B-Ta2O5 in C2/c, at 4 GPa by PBEsol (remark: doubtful) => direction-averaged hole mass mh (harmonic mean) 4.828 m_0
ordered W₀.₅Mo₀.₅SSe in Cm, shear strain of +3.6% between the [010] and [001] directions by PBE0@PBE => computed bandgap 1.85 eV [observed: W0.5Mo0.5SSe (alloy, P63/mmc): optical gap = 1.74 eV (nanostructure, UV-Vis absorbance)]
MgO₂ in I4₁/amd by PBE => formation energy -0.80 eV per atom [observed: MgO2 (Pa-3): formation enthalpy = -622 kJ/mol (298 K)]
Cr₃NiPb₄ in P3̄m1 by r2SCAN => mean atomic volume 22.4 Å³ per atom
ordered PbTe₀.₅S₀.₅ in P4̄m2 by PBE (remark: without LO-TO splitting) => highest-frequency Γ mode without LO–TO splitting 175 1/cm
ordered Hg₀.₅Zn₀.₅S₀.₇₅Se₀.₂₅ in P3m1 by PBEsol (remark: without LO-TO splitting) => highest-frequency Γ mode without LO–TO splitting 312 1/cm
SiC in C2/m by PET-OMat-S (machine-learned potential) => mean atomic volume 10.9 Å³ per atom [observed: SiC (R3m): volume = 10.34 Å³/atom (diffraction)]
CuSO3 in P21/m by MACE-MPA-0+D3(BJ) (machine-learned potential) => frequency of the lowest Γ-point optical mode (negative values denote imaginary frequencies) -399.3 1/cm